Computed values

Within r2SCAN+U, the gadolinium nickel oxide GdNi₂O₄ (P2₁/c, monoclinic) is found to have a volume of 10.5 Å^3/atom.
Within r2SCAN+rVV10, Sr2CaSnSe2S2 (Cm) is found to have a volume of 27.2 Å^3/atom.
Within r2SCAN+U, the platinum vanadium oxide PtVO₄ (C2/m, monoclinic) is found to have a volume of 13.2 Å^3/atom.
Within r2SCAN+rVV10, Mg5InAs (P4/mmm) is found to have a volume of 22.1 Å^3/atom.
Within r2SCAN, Mg₂Ge₃O₈ (C2/m, monoclinic) is found to have a volume of 10.3 Å^3/atom.
Zr3C2Cl2 (P3m1) was studied in r2SCAN, where its volume equals 17.2 Å^3/atom.
intermetallic Ir₂Sn₃ (P3̄m1, trigonal) was studied in r2SCAN, where its volume equals 19.9 Å^3/atom.
Within r2SCAN, Mg2AlNbO6 (R3) is found to have a volume of 10.2 Å^3/atom.
Within r2SCAN0, the cesium yttrium hafnium oxide CsYHf₂O₆ (P4̄, tetragonal) is found to have a volume of 18.7 Å^3/atom.
Within r2SCAN, the palladium tin oxide PdSn₂O₆ (P4₂/mnm, tetragonal) is found to have a volume of 11.6 Å^3/atom.
the gold silicide Au₅Si₃ (P2/m, monoclinic) was studied in r2SCAN, where its volume equals 19.5 Å^3/atom.
When CoF2 (P42/mnm) is measured, the volume is 11.69 Å³/atom (diffraction). cobalt fluoride (Pa3̄, cubic) was studied in r2SCAN, where its volume equals 10.6 Å^3/atom.